Simulation summary

When LiTiNO (space group P-6m2) is calculated with MACE-MPA-0 (machine-learned potential) (remark: without LO-TO splitting), the highest optical phonon frequency at Γ is 537 1/cm.
We ran r2SCAN on tetragonal CsAgCl₂ (space group P4/nmm) (remark: without LO-TO splitting) and found that its highest optical phonon frequency at Γ is 220 1/cm.
When orthorhombic HfSeH₂ (space group Pmn2₁) ([100] axis strained uniaxially by +1%) is calculated with PET-OMAD-S (machine-learned potential) (remark: without LO-TO splitting), the highest optical phonon frequency at Γ is 1389 1/cm.
We ran r2SCAN on orthorhombic TiFe (space group Cmmm) (fixed MnFe cell) (remark: doubtful: it relaxed to a cell whose proportions differ from the given one's by over 8%; without LO-TO splitting) and found that its highest optical phonon frequency at Γ is 350 1/cm.
When ScTl2InCl6 (space group R3) (+1.5% uniaxial strain along [1-100]) is calculated with PBEsol (remark: without LO-TO splitting), the highest optical phonon frequency at Γ is 269 1/cm.
When rhombohedral BaPdCuGa (space group R3m) (+3% biaxial strain parallel to (0001)) is calculated with PET-OMAD-S (machine-learned potential) (remark: without LO-TO splitting), the highest optical phonon frequency at Γ is 170 1/cm.
When Cu3Au-type NiPt₃ is calculated with MACE-MPA-0 (machine-learned potential) (remark: without LO-TO splitting), the highest optical phonon frequency at Γ is 193 1/cm.
When orthorhombic Cr₂FeAl (space group Pmmm) (-1.2% biaxial strain parallel to (001)) is calculated with PBEsol (remark: doubtful; without LO-TO splitting), the highest optical phonon frequency at Γ is 439 1/cm.
When monoclinic NiPdAg₂O₄ (space group P2/m) (+2% biaxial strain parallel to (001)) is calculated with PET-MAD-S 1.6 (machine-learned potential) (remark: without LO-TO splitting), the highest optical phonon frequency at Γ is 667 1/cm.
When C49 ZrSi₂ ([100] axis strained by +3%, remaining dimensions unchanged) is calculated with HSE06 (remark: without LO-TO splitting), the highest optical phonon frequency at Γ is 434 1/cm.
When CaPdAg4 (space group F-43m) (+0.5% biaxial strain in the (111) plane) is calculated with SevenNet-l3i5 (machine-learned potential) (remark: without LO-TO splitting), the highest optical phonon frequency at Γ is 233 1/cm.
We ran optB88-vdW on ZrAuIn2 (space group P4/mmm) (remark: without LO-TO splitting) and found that its highest optical phonon frequency at Γ is 186 1/cm.
When hexagonal SrPdSb (space group P6̄m2) is calculated with LDA (remark: without LO-TO splitting), the highest optical phonon frequency at Γ is 204 1/cm.
We ran r2SCAN on cubic Ra₂ZnSeO₆ (space group Fm3̄m) (fixed Ra₂ZnTeO₆ cell) (remark: without LO-TO splitting) and found that its highest optical phonon frequency at Γ is 548 1/cm.
When Li2GeSe2Te (space group Imm2) (+3% biaxial strain in the (001) plane, other dimensions held) is calculated with r2SCAN (remark: without LO-TO splitting), the highest optical phonon frequency at Γ is 326 1/cm.
When tetragonal NOClF₄ (space group I4cm) (pressure: 4.5 GPa) is calculated with rVV10 (remark: without LO-TO splitting), the highest optical phonon frequency at Γ is 2157 1/cm.
When galena (PbS) (space group Fm3̄m) ([110] axis strained uniaxially by +0.5%) is calculated with MACE-MPA-0 (machine-learned potential) (remark: without LO-TO splitting), the highest optical phonon frequency at Γ is 26 1/cm. In the lab, unstrained PbS (Fm-3m) shows a highest zone-centre phonon of 65 cm⁻¹ (at 300 K).
We ran PBEsol on tetragonal MoNiCu₂ (space group P4mm) (remark: without LO-TO splitting) and found that its highest optical phonon frequency at Γ is 276 1/cm.
When tetragonal CuAlSe₂ (space group P4₂/m) (+1.5% biaxial strain parallel to (001)) is calculated with r2SCAN (remark: without LO-TO splitting), the highest optical phonon frequency at Γ is 435 1/cm.
When rhombohedral Cd₂AlBiO₆ (space group R3) is calculated with r2SCAN (remark: without LO-TO splitting), the highest optical phonon frequency at Γ is 668 1/cm.
When rhombohedral La₂Ru₃Pt (space group R3̄m) is calculated with PBEsol (remark: without LO-TO splitting), the highest optical phonon frequency at Γ is 235 1/cm.
When cubic Mo₆Sn₂O (space group Fm3̄m) is calculated with PBEsol (remark: without LO-TO splitting), the highest optical phonon frequency at Γ is 375 1/cm.
We ran optPBE-vdW on ScZrN2 (space group P4/mmm) (remark: without LO-TO splitting) and found that its highest optical phonon frequency at Γ is 486 1/cm.
When trigonal TiSn₂O₆ (space group P3̄1m) is calculated with LDA (remark: without LO-TO splitting), the highest optical phonon frequency at Γ is 723 1/cm.